Calculated properties

Formula & Symmetry & Method & Remark & ΔE$_f$ [eV atom⁻¹] & experiment \\
\hline
B2 PtAl & Pm-3m & r²SCAN & - & -1.0 & PtAl (P213): formation enthalpy = -199.9 kJ/mol (quoted from the de Boer and Pretorius compilations) \\
AgGaSeS & Pc & HSE06 & - & -0.6 & - \\
Zn$_4$Ga$_5$Al$_2$ & C2/m, no. 12 & PET-OMat-S (machine-learned potential) & - & 0.0 & - \\
ordered Cd$_{0.2}$Zn$_{0.8}$Se$_{0.8}$Te$_{0.2}$ & Imm2, no. 44 & PET-MAD-S 1.6 (machine-learned potential) & - & -0.8 & - \\
Ni2Pt2AlSi7 & Fmm2 & LDA & doubtful: it includes the strain energy of another functional's geometry & -0.5 & - \\
Hf2Si & I4/mcm & LDA & doubtful: it includes the strain energy of another functional's geometry & -0.8 & formation enthalpy = -190 kJ/mol (298 K) \\
MoCuRu$_3$Ni$_3$ & Pmm2, no. 25 & r2SCAN+rVV10 & - & 0.1 & - \\
ordered Sc$_{0.5}$In$_{0.125}$Al$_{0.375}$N & R3m, no. 160 & HSE06 & - & -1.4 & - \\